First-principles data

| formula | symmetry | functional | volume [Å³ per atom] | expt. |
|---|---|---|---|---|
| hcp Ru | P63/mmc | DFT-PBEsol | 13.3 | volume 13.57 Å³/atom (diffraction) |